Computed values

| compound | space group | system | expt. | method | cell volume per atom [A^3/atom] |
|---|---|---|---|---|---|
| Ga4Al4Se7S | P3m1 | - | - | rVV10 | 25 |
| wurtzite-stannite Ag2HgSnSe4 | - | - | volume = 27.13 Å³/atom (diffraction) | DFT-r2SCAN | 28 |
| Na2BrI | Imma | - | - | DFT-r2SCAN | 30 |
| Nb1 Pd7 | No. 225 | at 3 GPa | - | DFT-r2SCAN | 15 |